DFT results

LAK gives Bi2Hg3S2Cl8 (space group C2/m) a V/N of 28.3 Å3/atom. In experiments on Bi2Hg3S2Cl8 (C2/m), the volume is 26.40 Å³/atom (293 K, diffraction). LAK predicts that siderite (FeCO3) (space group R-3c) has an isotropic modulus of rigidity of 46.2 GPa, a Young's modulus of a randomly oriented polycrystal of 123 GPa, an isotropic transverse contraction ratio of 0.331, an elastic constant C11 of 220 GPa, an elastic constant C12 of 114 GPa and an elastic constant C13 of 80.6 GPa. When FeCO3 (R-3c) is measured, the shear modulus is 51 GPa (siderite, isotropic polycrystal average), the Poisson's ratio is 0.32 (siderite), the C11 is 229 GPa (by Brillouin spectroscopy), the C12 is 112 GPa (by Brillouin spectroscopy) and the C13 is 75 GPa (by Brillouin spectroscopy). When FeCO3 (siderite, R-3c) is measured, the Young's modulus is 125 GPa (film, 298 K, average, polycrystalline corrosion scale grown on carbon steel, Vickers micro-indentation). r²SCAN+rVV10 predicts that Bi2O2Se (space group I4/mmm) has a calculated direct gap Eg^dir of 1.84 eV. rVV10 gives NbS2Cl2 (space group C2/m) an a of 6.304 Å, a unit-cell edge length b of 11.257 Å, a c lattice constant of 6.629 Å and a β angle of 110.91 degrees. Experiment gives NbS2Cl2 (C2/m) a = 6.278, b = 11.091, c = 6.693 Å (crystal structure determination, on the paper's own axes). LC-ωPBE gives CsYHgSe3 (space group Cmcm) (on the r2SCAN+rVV10 structure) a calculated Eg of 6.89 eV. In experiments on CsYHgSe3 (Cmcm), the band gap is 2.54 eV (orthorhombic, single crystal, (001) face, measured on (001) crystal face). revPBE gives YbAs (space group Fm-3m) a V/N of 25.2 Å3/atom. Experiment gives YbAs (Fm-3m) a volume of 23.12 Å³/atom (diffraction). r²SCAN+D3 predicts that diamond-cubic Ge (space group Fd-3m) has a V/N of 22.5 Å3/atom. As measured, it has a volume of 22.64 Å³/atom (298 K, diffraction). AM05 gives Cr2O3 (space group R-3c) (remark: without LO-TO splitting) a maximum zone-center phonon frequency (no LO-TO splitting) of 633 1/cm. PBE+D3 predicts that Mo2BC (space group Cmcm) has a longitudinal wave velocity vl of 8.30 km/s, a transverse speed of sound of 4.79 km/s and a Debye temperature of 728 K. When it is measured, the Debye temperature is 529 K (complex orthorhombic, calorimetric, nominal composition). r²SCAN+rVV10 predicts that Hf2InC MAX phase (space group P63/mmc) has a binding energy per atom relative to free atoms of 6.77 eV atom⁻¹. r²SCAN0 predicts that Cr2GeC MAX phase has an isotropic modulus of rigidity of 102 GPa, a Young's modulus of a randomly oriented polycrystal of 255 GPa, an isotropic transverse contraction ratio of 0.253, an elastic constant C11 of 310 GPa, an elastic constant C12 of 136 GPa and an elastic constant C13 of 90.7 GPa. Experimentally, it has a shear modulus of 80 GPa (ultrasound), a Young's modulus of 200 GPa (polycrystal) and a Poisson's ratio of 0.29 (ultrasound). SCAN gives cubic In2O3 an elastic constant C33 of 259 GPa, an elastic constant C44 of 70.7 GPa and an elastic constant C66 of 70.7 GPa. HSE gives Tl2Te (space group C2/c) a calculated direct gap Eg^dir of 0.99 eV. GGA-PBEsol predicts that AgIO3 (space group Pca21) has a calculated Eg of 2.15 eV. Experiment gives it a band gap of 3.4 eV (approximate value). optB88-vdW gives GdPd (space group Cmcm) a heat of formation of -0.93 eV atom⁻¹. Measurements on it find a formation enthalpy of -165 kJ/mol (by direct synthesis calorimetry). revPBE+D3 gives EuIn2As2 (space group P63/mmc) a calculated Eg of 0.00 eV. Experiment gives EuIn2As2 (P63/mmc) a band gap of 0.1 eV (doped, infrared interband onset). revPBE predicts that ottemannite Sn2S3 (space group Pnma) (remark: it relaxed far from the starting structure) has an a of 10.732 Å, a unit-cell edge length b of 3.778 Å and a c lattice constant of 18.973 Å. Measurements on it find a = 8.878, b = 3.751, c = 14.02 Å (diffraction, on the paper's own axes). BLYP predicts that rhombohedral Bi2Se3 (space group R-3m) (remark: it relaxed far from the starting structure) has a heat of formation of -0.36 eV atom⁻¹. As measured, it has a formation enthalpy of -139.6 kJ/mol, or -0.2894 eV/atom (powder, 298 K, EMF of concentration cells). LDA predicts that CaB6 (space group Pm-3m) has an isotropic modulus of rigidity of 86.9 GPa, a Young's modulus of a randomly oriented polycrystal of 221 GPa, an isotropic transverse contraction ratio of 0.269, an elastic constant C11 of 461 GPa, an elastic constant C12 of 8.0 GPa and an elastic constant C13 of 8.0 GPa. In the lab, it shows a Young's modulus of 452 GPa (CaB6 type). B3LYP predicts that rutile TiO2 (geometry: r2SCAN) has a calculated Eg of 3.66 eV. In the lab, TiO2 (P42/mnm) shows a band gap of 3.0 eV (rutile, bulk). GGA-PBE predicts that MgBr2 (space group P-3m1) has an a of 3.883 Å and a c lattice constant of 7.268 Å. In the lab, MgBr2 (P-3m1) shows a = 3.81, c = 6.26 Å (CdI2 type). rVV10 gives AuBe5-type ZrNi5 a heat of formation of -0.33 eV atom⁻¹. Experimentally, it has a formation enthalpy of -209.9 kJ/mol (powder, calorimetry). r²SCAN predicts that B2 LaAg has a bulk modulus K of 55 GPa. In the lab, it shows a bulk modulus of 48.9 GPa (270 K, from measured elastic constants). HSE predicts that LiGdF4 (space group I41/a) (on the r2SCAN structure) (remark: on the structure from r²SCAN, of the electrons alone, at long wavelengths) has an optical refractive index of 1.49 and a birefringence of 0.0340. revPBE+D3 predicts that A15 Nb3Al (space group Pm-3n) has a spin contribution to the Nb magnetic moment of 0.00 μB. r²SCANh gives zinc-blende CuCl (space group F-43m) an elastic constant C33 of 61.8 GPa, an elastic constant C44 of 13.4 GPa and an elastic constant C66 of 13.4 GPa. In experiments on it, the C44 is 14.5 GPa (sphalerite, 300 K). GGA-PBEsol predicts that Ta2NiS5 (space group Cmcm) has a V/N of 19.6 Å3/atom. DD-RSH-CAM with spin-orbit coupling gives Tl2TeBr6 (space group P4/mnc) (structure relaxed with r2SCAN+rVV10) a calculated direct gap Eg^dir of 3.20 eV. As measured, it has an optical gap of 2.06 eV (optical). rVV10 gives RbC8 (space group Fddd) a heat of formation of -0.03 eV atom⁻¹. As measured, RbC8 (Fddd) has a formation enthalpy of -11.6 kcal/mol (298 K). r²SCAN gives Co2Si (space group Pnma) a heat of formation of -0.31 eV atom⁻¹. As measured, it has a formation enthalpy of -27.6 kcal/mol, or -0.399 eV/atom (Co2Si type, orthorhombic). HSE06+D3 predicts that wurtzite CuH has a calculated direct gap Eg^dir of 2.37 eV. GGA-PBEsol gives YCd4O(BO3)3 (space group Cm) a heat of formation of -2.07 eV atom⁻¹.